In experiments on unstrained CSi (3C (zinc blende), F-43m), the highest zone-centre phonon is 797.5 cm⁻¹ (292 K, FTIR reflectance).
Task: estimate the DFT (PBEsol) result for 3C-CSi (F-43m, No. 216) ((111) biaxial strain, ε = +1%) (remark: without LO-TO splitting).
Answer: highest phonon wavenumber at q = 0 (without LO–TO splitting) 783 1/cm

In the lab, CO2 (alpha-CO2 (cubic), Pa-3) shows a highest zone-centre phonon of 2344 cm⁻¹ (film, 65 K, infrared transmission spectroscopy).
Q: What does DFT-LDA give for CO2 (Pbcn, No. 60) (under 4.5 GPa pressure) (remark: without LO-TO splitting)?
A: The highest phonon wavenumber at q = 0 (without LO–TO splitting) is 2493 1/cm.